[the RPA on formation and cohesion (on r²SCAN's orbitals)] L12 TaCo3 (Pm-3m, no. 221) (remark: from ferromagnetic hcp Co): formation energy by the RPA = -0.11 eV per atom
[r2SCAN] La3Ni2O7 (Cmcm): bulk modulus = 155 GPa [expt.: bulk modulus 143.6 GPa (bilayer Ruddlesden-Popper (2222), single crystal, high-pressure single-crystal XRD)]
[the study of a defect (r²SCAN, against HSE06's band edges)] Zn2Ga2O5 (R3m, no. 160), Zn_i: defect's formation energy in mid-gap, under the growth that favours it = 0.52 eV, interstitial's formation energy in mid-gap, from its element = 0.52 eV
[the study of a defect (r²SCAN, against HSE06's band edges)] InS (Pnnm, no. 58), Be_In: defect's formation energy in mid-gap, under the growth that favours it = 1.65 eV
[r²SCAN+rVV10] Hf4Bi3Te (P4mm, no. 99): density = 11.77 g/cm³, energy above competing phases = 1 meV/atom, cohesive energy = 5.03 eV/atom, states at Fermi level = 0.40 per eV per atom
[HSE06] BaPbTi2O6 (Amm2, no. 38): computed least direct gap = 3.46 eV, computed band gap with spin-orbit coupling = 3.44 eV, density = 6.66 g/cm³, energy above competing phases = 16 meV/atom
[RPBE] Ru2Ir (I4/mmm, no. 139), (103)-oriented surface: adsorption energy of whole N2 in RPBE = -0.42 eV
[r2SCAN] DyNi47Cu16 (I4/mmm, no. 139): formation energy = 0.06 eV per atom
[r2SCAN] NbTeSe (R3m, no. 160): bulk modulus = 30 GPa
[HSE06, as a correction to r²SCAN+rVV10] CaCd4O5 (P-6m2, no. 187), (0001)-oriented surface: ionisation energy by HSE06 = 5.56 eV, electron affinity by HSE06 = 4.27 eV
[r2SCAN] UCoGa5 (P4/mmm): largest atomic moment = 2.16 μB, magnetisation = 0.00 T, size of the spin polarisation at Fermi level = 0.00 %, lead of parallel spins over the best other order = -81 meV per magnetic atom
[r2SCAN] Ta6S (C2/c): volume = 17.5 Å³ per atom [expt.: volume 17.44 Å³/atom (diffraction)]
[r2SCAN] Lu2Co2P2N (C2/m, no. 12), (40-1)-oriented surface: work function = 3.93 eV
[r²SCAN+rVV10] Li2Mn3I8 (R-3m, no. 166): computed band gap = 2.48 eV
[r²SCAN+rVV10] MgCdZn2S4 (I-42m): net magnetic moment = 0.00 μB per atom
[r²SCAN+rVV10] V3Te4Se2 (C2/m): formation energy = -0.59 eV per atom
[r2SCAN] BaNiSn3 (I4mm, no. 107): density = 7.16 g/cm³, energy above competing phases = 10 meV/atom, cohesive energy = 3.75 eV/atom, states at Fermi level = 0.38 per eV per atom
[r²SCAN+rVV10] SnTe5 (P2/m): formation energy = -0.06 eV per atom
[G0W0 with spin-orbit coupling] ZrTi2O6 (P1): computed band gap = 4.53 eV
[r2SCAN] CaCO3 (P-1, no. 2): density = 2.77 g/cm³, energy above competing phases = 7 meV/atom, cohesive energy = 6.05 eV/atom [expt.: CaCO3 (R-3c): cohesive energy 5.908 eV per atom (standard enthalpy of atomisation); CaCO3 (calcite, R-3c): density 2.713 g/cm³ (X-ray diffraction)]
[r2SCAN] Ca7Mg4NiO12 (P3m1, no. 156), (11-20)-oriented surface: surface energy = 1.14 J/m²
[r2SCAN] Sc15MgC8 (P3m1, no. 156): net magnetic moment = 0.05 μB per atom
[PBEsol] LiTb16P15 (Im-3m): bulk modulus = 87 GPa
[PBEsol] HfNb4Sb4 (I4/m, no. 87): net magnetic moment = 0.00 μB per atom